Calculated properties

Calculations on Sc2Se4Sr in No. 227 (keeping the SrLu2Se4 lattice) with HSE06 yield a calculated lowest direct bandgap of 2.712 eV. Calculations on Ge3O8Si in No. 47 with r2SCAN yield a mean atomic volume of 8.9 A^3/atom. Calculations on AlBa2Ga in No. 160 (ε_biax = +3% in the (0001) plane) with r2SCAN (remark: doubtful) yield an avg. Fermi velocity vF of 2.522 10⁵ m/s. Calculations on Al2CaGa2 in No. 129 with r2SCAN yield a mean atomic volume of 20.1 A^3/atom. When Al2CaGa2 (I4/mmm) is measured, the volume is 20.16 Å³/atom (diffraction). With rSCAN, we obtain for LaOsSc in No. 129 a formation enthalpy of -0.32 eV/atom. With HSE06, we obtain for La6N4SSe in No. 12 a formation enthalpy of -1.69 eV/atom. Calculations on AsKLiNa in No. 160 with r2SCAN yield a ρ_calc of 2.126 g/cc, a nearest-neighbor distance averaged over all atoms of 2.901 angstrom, an a-axis length of 4.713 angstrom, a unit cell dimension c of 17.54 angstrom and a ⟨dNN⟩ (As site, 6-fold coordination) of 2.813 angstrom. Calculations on BiO6Sr2Ta in No. 225 with HSE06 (remark: without LO-TO splitting) yield a highest phonon wavenumber at q = 0 (without LO–TO splitting) of 857 1/cm. Calculations on Sc2Se2Te in No. 71 (ε_biax = +1% in the (100) plane) with AM05 yield a mean atomic volume of 26.6 A^3/atom. Calculations on ZnSc2O in R3m (on the lattice of MgSc2O) with WC yield a calculated band gap Eg of 0.00 eV. With HSE06, we obtain for MgHg2Zn3Te6 in P3m1 (-3.6% uniaxial strain along [0001], other dimensions held) (remark: without LO-TO splitting) a highest phonon wavenumber at q = 0 (without LO–TO splitting) of 288 1/cm. Calculations on Al2MoNi3 in No. 123 with HSE06 yield a mean atomic volume of 12.0 A^3/atom.